Computed values

Q: What does vdW-DF2 give for CdHgBe₃Se₅ in Imm2, no. 44 (uniaxially strained by +2.4% along [100])?
A: The harmonic average of the effective mass of holes over crystal directions is 0.320 m_0.

Task: estimate the PBE result for BaPbTi₂O₆ in Pmm2, no. 25 ((100)-plane biaxial strain: -1.5%).
Answer: maximum distance from Ti to its first-shell neighbors 2.005 angstrom and out-of-plane strain normal to (100) 1.118 %

Task: estimate the MACE-MPA-0 (machine-learned potential) result for HfZr2MoC2N2 in Cm (+2.25% biaxial strain in the (001) plane, other dimensions held).
Answer: total energy per atom referenced to zero strain 16.47 meV/atom and average in-plane normal stress (+ tensile, − compressive) 8.984 GPa

Task: estimate the EAM (force field) result for TiCoNi2Al2 in Amm2 (+1.6% uniaxial strain along [010]) (remark: doubtful: it relaxed to a cell whose proportions differ from the given one's by over 8%).
Answer: volume 13.7 Å3/atom

Task: estimate the r²SCAN0 result for ordered Al₀.₂₅Ga₀.₇₅Sb in P3m1, no. 156.
Answer: computed band gap Eg 1.50 eV

Task: estimate the PBEsol result for ZrGeSi₂O₈ in Pm, no. 6 (remark: without LO-TO splitting).
Answer: maximum zone-center phonon frequency (no LO-TO splitting) 876 cm^-1

In experiments on unstrained MgS (Fm-3m), the volume is 17.61 Å³/atom (diffraction).
Q: What does LDA give for MgS in P6₃mc, no. 186 ((0001)-plane biaxial strain: +2%)?
A: The volume is 22.8 Å3/atom.

In the lab, unstrained BaTiO3 (Pm-3m) shows a band gap of 3.41 eV (thermal gap from high-temperature equilibrium conductivity (above 600 C), conductivity minimum vs PO2).
Task: estimate the PBEsol result for cubic BaTiO3 in Pm-3m (+3% biaxial strain in the (110) plane, other dimensions held).
Answer: computed band gap Eg 1.49 eV

Q: What does LAK give for Ag₂Sb₂S₃Te₃ in Cm, no. 8 (remark: doubtful)?
A: The density of electronic states g(E) within roughly 0.2 eV on either side of the Fermi level is 0.142 states/eV per atom.

Experimentally, Co (cubic close-packed (fcc), nanocrystalline, Fm-3m) has an ordered moment of 1.8 μB (film, 21.6 nm, for Co, 300 K, SQUID magnetometry).
Task: estimate the WC result for Co in Fm-3m.
Answer: density of electronic states g(E) within roughly 0.2 eV on either side of the Fermi level 1.191 states/eV per atom, ⟨vF⟩ 3.674 10⁵ m/s, spin polarization P close to the Fermi level -73.52 % and maximum local spin moment 1.678 μB

Task: estimate the PBE result for Ni in Im-3m, no. 229 (remark: doubtful: it includes the strain energy of another functional's geometry).
Answer: ΔE vs. FCC 101.5 meV/atom

Task: estimate the PET-OMat-S (machine-learned potential) result for TiWGe2Si2 in Amm2.
Answer: E_form -0.22 eV atom⁻¹

Q: What does PET-OMat-S (machine-learned potential) give for RuCoSi₄ in R-3m, no. 166 (pressure: 12 GPa)?
A: The volume is 13.2 Å3/atom.

Q: What does PBE give for wurtzite AlAs in P6₃mc, no. 186?
A: The C33 is 141.3 GPa and the C44 is 31.70 GPa.

Q: What does PBEsol give for TaNbW₂Mo₂ in Amm2, no. 38 (uniaxially strained by +1% along [010])?
A: The volume is 16.2 Å3/atom.

Q: What does PBE+D4 give for LiICl2 in R-3m (at 4.5 GPa)?
A: The volume is 24.6 Å3/atom.